DFT results

MoRuSi (Pnma)
functional: r2SCAN
density: 8.94 g/cm³
energy above competing phases: 55 meV/atom
cohesive energy: 5.93 eV/atom
states at Fermi level: 0.50 per eV per atom

Sc2SiI2 (R-3m)
functional: optB86b-vdW
volume: 27.6 Å³ per atom

ThTcRuP2 (P4/nmm)
functional: r2SCAN
formation energy: -1.02 eV per atom

LuSI (R-3m)
functional: HSE06
calculated least direct gap: 3.96 eV

SnSe:Na (N_Na = 10^19.75 cm⁻³, T_growth = 500 °C, anion share = 1)
functional: VASP (PBEsol)
log10 of the holes per cm³: 20.16
acceptor level: 0.00147 eV
log10 of the solubility per cm³: 20.64
supersaturation: -0.288 eV

Si: silicon with 3 As added and 2 Si removed, in charge state +2, structure f820eb
functional: our DFT code (PBEsol)
energy from the start: -0.52 eV

BaYPb (P4/nmm), (001) surface
functional: PBE
work function: 1.82 eV

Ac3Au2Si2 (Immm)
functional: r2SCAN
formation energy: -0.80 eV per atom

BaFeO3 (R3m)
functional: r2SCAN
formation energy: -2.26 eV per atom

pre-perovskite PbTiO3
functional: r2SCAN+rVV10
volume: 14.4 Å³ per atom
lab value: volume 14.65 Å³/atom (293 K, diffraction)

Cu2Ga2Al (P-3m1), (0001) slab
functional: r2SCAN
work function: 4.89 eV

tetragonal Mo2B (I4/mcm), (211) slab
functional: PBE
work function: 4.67 eV